Simulation summary

With PBEsol, we obtain for intermetallic TiCoZn2 (P4/mmm) a DOS near EF (about ±0.2 eV) of 0.935 states/eV per atom and a mean carrier speed at the Fermi energy of 2.888 10⁵ m/s.

Calculations on a sheet of WSeO6 with PBE yield a DOS near EF (about ±0.2 eV) of 0.255 states/eV per atom.

With rSCAN, we obtain for C15 KBi2 ((001) biaxial strain, ε = +2.4%) (remark: doubtful) a DOS near EF (about ±0.2 eV) of 0.583 states/eV per atom.

Calculations on intermetallic NiPd2In (F-43m) (at 4 GPa) with PBE yield a DOS near EF (about ±0.2 eV) of 0.554 states/eV per atom and a mean carrier speed at the Fermi energy of 4.888 10⁵ m/s.

With LDA, we obtain for intermetallic CoCuAl2 (P4/mmm) a DOS near EF (about ±0.2 eV) of 0.501 states/eV per atom, a mean carrier speed at the Fermi energy of 4.440 10⁵ m/s and a maximum local spin moment of 0.000 Bohr magnetons.

With LDA, we obtain for LaTiO2Se (P4/mmm) (fixed LaTiO2S cell) a DOS near EF (about ±0.2 eV) of 0.374 states/eV per atom.

With PBE, we obtain for tungsten molybdenum nitride (WMoN2) (P63/mmc) (uniaxial strain ∥ [1-100]: +1%) a DOS near EF (about ±0.2 eV) of 0.358 states/eV per atom.

Calculations on L10 FeNi (P4/mmm) (+1% biaxial strain in the (001) plane) with LDA (VWN) yield a DOS near EF (about ±0.2 eV) of 0.697 states/eV per atom, a mean carrier speed at the Fermi energy of 4.217 10⁵ m/s, a spin polarisation in the vicinity of the Fermi level of -28.47 % and a maximum local spin moment of 2.512 Bohr magnetons. As measured, unstrained FeNi (alloy, Fm-3m) has an ordered moment of 2.6 μB (for Fe, neutron diffuse scattering).

With LDA, we obtain for HfMoS4 (Pm) a DOS near EF (about ±0.2 eV) of 0.543 states/eV per atom.

Calculations on vanadium platinum silicide (VPtSi) (F-43m) (fixed VCoSi cell) with WC yield a DOS near EF (about ±0.2 eV) of 0.831 states/eV per atom, a mean carrier speed at the Fermi energy of 2.476 10⁵ m/s, a spin polarisation in the vicinity of the Fermi level of 19.42 % and a maximum local spin moment of 0.536 Bohr magnetons.

Calculations on intermetallic Li2Ag3In3 (Cm) with PBE (remark: doubtful: the k-mesh, or the interpolation on it, may be too coarse) yield a DOS near EF (about ±0.2 eV) of 0.296 states/eV per atom.

With r2SCAN, we obtain for CsCl-type CuZr a DOS near EF (about ±0.2 eV) of 1.344 states/eV per atom and a mean carrier speed at the Fermi energy of 3.044 10⁵ m/s.

Calculations on BaCoSO (Cmcm) with PBEsol yield a DOS near EF (about ±0.2 eV) of 0.640 states/eV per atom and a maximum local spin moment of 2.197 Bohr magnetons. Experiment gives BaCoSO (Cmcm) an ordered moment of 2.75 μB (for Co, at 3.5 K, by neutron diffraction, on a powder).

Calculations on intermetallic W2PdNi (Pmmm) with PBE yield a DOS near EF (about ±0.2 eV) of 0.970 states/eV per atom and a mean carrier speed at the Fermi energy of 3.346 10⁵ m/s.

With PBE, we obtain for Ni6BSi2 (P-62m) (uniaxial strain ∥ [0001]: -1.6%) a DOS near EF (about ±0.2 eV) of 0.449 states/eV per atom.

Calculations on WC-type NbN ((10-10) biaxial strain, ε = -1.6%) with WC yield a DOS near EF (about ±0.2 eV) of 0.121 states/eV per atom.